We ran HSE06 hybrid DFT on rhombohedral MgCd5ZnTe7 [R3m] (+2% uniaxial strain along [11-20]) and found that its calculated band gap is 1.6 eV.
We ran BEEF-vdW on monoclinic SBN50 (BaSrNb4O12) [P2/m] (-2.4% biaxial strain in the (100) plane) and found that its calculated band gap is 3.0 eV. When unstrained Ba0.5Sr0.5Nb2O6 (alloy, P4bm) is measured, the optical gap is 3.4 eV (indirect, with tail to 2.6 eV, photoelectrolysis quantum efficiency).
We ran PBEsol+DMFT on monoclinic FePt2Ni6 [C2/m] and found that its calculated band gap is 0.0 eV.
When NiAs-type magnesium telluride [P6_3/mmc] (+1% uniaxial strain along [1-100], other dimensions held) is calculated with HSE06 hybrid DFT, the calculated band gap is 1.4 eV. Experimentally, unstrained MgTe (F-43m) has a band gap of 3.5 eV (quoted in the Experimental column of Table 1).
When trigonal Ga7AlTeSe7 [P3m1] (at 2 GPa) is calculated with HSE06+D3, the calculated band gap is 1.3 eV.
When rhombohedral TiMnO3 [R3c] (at 5 GPa) is calculated with HSE06 hybrid DFT, the calculated band gap is 3.0 eV.
When hexagonal CsTiI3 [P6_3/mmc] (+2% biaxial strain in the (10-10) plane) is calculated with r2SCAN meta-GGA, the calculated band gap is 0.0 eV.
When Nb2W3Mo4 [P-3m1] is calculated with DFT (PBEsol), the calculated band gap is 0.0 eV.